First-principles data

BaLaAl2Ge2(11-20) surface (#164), 4.3 Å thick film / DFT (PBEsol) / γ_surf: 0.99 J m⁻²
AgCu5(0 1 0) surface (#38), 5.3 Å thick film / r²SCAN+D3(BJ) / WF: 4.41 eV
Mo2Ru3Ni3 (#187), Ru-site Ag (Ag_Ru), 1-in-9 replacement / MS0 / average DOS within approximately ±0.4 eV of the Fermi level: 0.793 states/eV per atom
Zr2FeRuCo8 (#115) / DFT (r2SCAN) / ρ: 8.742 g/cm^3 / mean distance to the closest neighbouring atom: 2.513 Å / Fe–neighbour distance averaged over the 16 closest atoms: 2.831 Å / Ru–neighbour distance averaged over the 16 closest atoms: 2.831 Å
Cu2AlBSe4 (#82) / PET-MAD-S 1.6 (machine-learned potential) / lowest zone-centre optic mode frequency (negative when imaginary): 68.49 cm^-1
palladium(II) selenide (#84) / DFT (PBEsol) / average DOS within approximately ±0.4 eV of the Fermi level: 0.371 states/eV per atom
Mn6ZnGeN2 (P4/mmm), neutral Zn-on-Ge antisite, 40-atom cell, from the pure elements / r²SCAN+rVV10 (remark: doubtful: it includes the strain energy of another functional's geometry) / formation energy: -0.45 eV
MgPd5Al4(1 1 0) surface (#123), 8.6 Å thick film / HSEsol / WF: 4.70 eV
ZrCl (P-3m1), sheet, 1 layer / HSE03 / WF: 4.46 eV
CdZn3S3Te(0 1 0) surface (#8), 5.9 Å thick film / hybrid DFT (HSE06) / ionization potential: 6.29 eV
Ga3AlP2As2 (#115), Al-site Be (Be_Al), 1-in-4 replacement / DFT (LDA) / calculated widest band gap in the vicinity of the Fermi level: 1.094 eV / calculated energy gap between occupied and unoccupied states: 0.000 eV
MgCd2Te3 (#4), neutral vacant Te site (Va_Te) (site 3 of 3), 24-site supercell, all Δμ = 0 relative to the elemental phases / DFT (PBEsol) / formation energy: 2.81 eV
TiAlCu3 (#160) / EAM (force field) (remark: doubtful: the cell and its end members may not have kept one structure) / formation energy referenced to the I4/m phases of TiCu4 and TiAl4: -49.66 meV atom⁻¹
CrPdPt3 (#8) / DFT (r2SCAN) / Voigt-Reuss-Hill Poisson ratio ν_VRH: 0.359 / polycrystalline longitudinal elastic wave velocity vl: 4.305 km s⁻¹ / polycrystalline shear wave velocity: 2.018 km s⁻¹ / elastic Debye temperature θD: 274.5 K
Mg4Pt2Ga3(1 1 0) surface (#12), 8.1 Å thick film / DFT (LDA) / average DOS within approximately ±0.2 eV of the Fermi level: 0.468 states/eV per atom
BaPdNiZn (R3m), (11-20) surface, 8.6 Å film / N12 (remark: doubtful: it includes the strain energy of another functional's geometry) / γ_surf: 0.90 J m⁻²
Fe3Pt4PdNi4 (#6), neutral Pt antisite on the Ni site (Pt_Ni) (next to 4 Fe, 2 Ni, 2 Pd and 4 Pt), 24-site supercell / HSE12s (remark: doubtful: the cells may be in different spin or electronic states, so their differences needn't come from the stated change) / average DOS within approximately ±0.4 eV of the Fermi level: 0.253 states/eV per atom / near-EF spin polarization: -25.40 % / M_tot per cell: 32.99 Bohr magnetons / largest on-site spin moment: 3.831 Bohr magnetons
Ag7Al3 (P-1), (001) surface, 14.0 Å film / DFT (PBEsol) / γ_surf: 1.29 J m⁻²
Hf4Zr2GaSb2 (#38) / DFT (PBEsol) / bulk modulus K: 128 GPa
HfNbSn2S8, sheet / SOGGA / WF: 5.64 eV
Ti4Ni2P3 (#38), neutral vacant Ti site (Va_Ti) (site 2 of 3), 36-site supercell, all Δμ = 0 relative to the elemental phases / OFR2 (remark: doubtful: it includes the strain energy of another functional's geometry) / formation energy: 2.02 eV
TaNb3P4 (Cm) / DFT (PBEsol) / calculated energy gap between occupied and unoccupied states: 0.000 eV
cadmium sulfide(1 0 0) surface (#136), 10.6 Å thick film / BEEF-vdW / EA: 4.60 eV [lab value: CdS (P63mc): electron affinity = 4.8 eV (single crystal, photoemission)]
Al4HfZr2C6(10-11) surface (#166), 8.6 Å thick film / HSEsol / calculated electronic band gap: 0.00 eV